r2SCAN+rVV10 gives Li1 Rb3 Se6 U2 (No. 12) a magnetisation of 0.13 T and a spin polarisation at Fermi level of 100 %.
r2SCAN+rVV10 gives Ge1 Rb1 Te3 V1 (No. 11) a magnetisation of 0.12 T.
r2SCAN+rVV10 gives Cl3 Eu1 Fr1 (No. 140) a magnetisation of 0.47 T.
DFT (r2SCAN) predicts that Np1 O6 S1 (No. 14) has a magnetisation of 0.095 T.
DFT (r2SCAN) predicts that Ba1 F8 Pu1 Rb2 (No. 119) has a magnetisation of 0.21 T.
DFT (r2SCAN) predicts that Co1 Fe3 Pd4 (No. 12) has a magnetisation of 1.39 T and a spin polarisation at Fermi level of -42 %.
r2SCAN+U predicts that Ce1 Cl6 K3 (No. 148) has a magnetisation of 0.034 T.
In the lab, Gd0.076923Fe0.461538Ga0.461538 (alloy, Immm) shows a saturation moment per atom of 0.34 μB (5 K, SQUID). DFT (r2SCAN) gives Fe6 Ga6 Gd1 (No. 71) a magnetisation of 0.38 T and a spin polarisation at Fermi level of 45 %.
r2SCAN+U gives Ba4 Fe3 O10 (No. 139) a magnetisation of 0.61 T and a spin polarisation at Fermi level of 97 %.
DFT (r2SCAN) gives Ce1 Ir1 O6 Ra2 (No. 225) a magnetisation of 0.076 T and a spin polarisation at Fermi level of -100 %.
r2SCAN+rVV10 predicts that Cl6 Na2 Pu1 Tl1 (No. 146) has a magnetisation of 0.21 T.
r2SCAN+U+rVV10 predicts that C₅H₆N₂NiO₆ (No. 2) has a magnetisation of 0.13 T.
DFT (r2SCAN) gives MgMnNi2 (P4/mmm) a magnetisation of 1.12 T and a spin polarisation at Fermi level of 38 %.
DFT (r2SCAN) predicts that Ni4Rh4Ga (I4/mmm) has a magnetisation of 0.45 T and a spin polarisation at Fermi level of -23 %.
r2SCAN+U+rVV10 gives Tl3VBr7 (C2) a magnetisation of 0.036 T and a spin polarisation at Fermi level of 14 %.
r2SCAN+rVV10 predicts that K6TcP4 (P63mc) has a magnetisation of 0.034 T and a spin polarisation at Fermi level of 98 %.